DFT (r2SCAN) gives Cu substituting for Cr in Cr (Im-3m) (1 in 32) a cell parameter a of 2.831 angstrom, an average distance from the impurity site to the 8 nearest atoms of 2.496 angstrom and an atomic volume change ΔΩ/Ω_0 of 0.155 %.
DFT (r2SCAN) predicts that Pd substituting for Cu (12-fold site) in Cu7Al6 (R-3m) (1 in 28) (remark: doubtful) has a ΔE_sub of -0.93 eV.
hybrid DFT (HSE06) predicts that a neutral W vacancy (site 2 of 2) in Nb3W4 (R3) (35-atom cell, Nb-rich) (remark: doubtful: it includes the strain energy of another functional's geometry) has an E_form of 4.47 eV.
PET-OMat-S (machine-learned potential) predicts that Nb4WSi3 (I4/mcm) has a ΔE_f of -0.59 eV/atom.
DFT (r2SCAN) predicts that a neutral Pd vacancy (site 5 of 5) in Pd₁₂In₃Sn (P4/mmm) (32-site supercell, all Δμ = 0 relative to the elemental phases) has an E_form of 1.06 eV.
AM05 predicts that Ge substituting for N (next to 3 Al and 1 In) in InAl4N5 (I-4) (1 in 20) has a computed largest eigenvalue gap in the neighborhood of the Fermi level of 1.075 eV and a computed ε(lowest unoccupied) − ε(highest occupied) of 0.103 eV. Experiment gives Al0.8In0.2N (alloy, P63mc) a band gap of 4.44 eV (film, in the basal plane, 300 K, spectroscopic ellipsometry).
hybrid DFT (HSE06) predicts that Mn incorporated on the Ti sublattice (site 2 of 3) in Ti₄Pt₃ (R3̄) (1 out of 16) (remark: doubtful: the cells may be in different spin or electronic states, so their differences needn't come from the stated change) has a ΔE_sub of -0.99 eV.
hybrid DFT (HSE06) predicts that the (001) surface plane of low-temperature orthorhombic sodium cyanide (Pmmn) (film 14.6 angstroms in thickness) has a computed smallest direct gap of 6.079 eV.
DFT (r2SCAN) gives neutral Ge on the Ru site in Ca₂RuNiGe₂ (P4̄m2) (periodic cell with 24 atoms) an average nearest-neighbor outward relaxation at the defect site of 0.100 angstrom and a maximum atomic displacement in the host lattice of 0.107 angstrom.
r2SCAN+SOC predicts that a nanosheet of OsO₂Cl₂ has a work function of 7.28 eV.
hybrid DFT (HSE06) gives neutral Co on the Au site (next to 7 Al) in CoAu₃Al₆ (P3m1) (40-site supercell, all Δμ = 0 relative to the elemental phases) (remark: doubtful: it includes the strain energy of another functional's geometry) an E_form of -0.30 eV.
PBEsol+SOC gives Nb incorporated on the Al sublattice in gahnite (zinc aluminate) (1 out of 8) a total spin magnetic moment of the cell of 1.996 Bohr magnetons, a largest local spin magnetic moment μ_spin of 1.386 Bohr magnetons and a maximum absolute local orbital moment of 0.109 Bohr magnetons.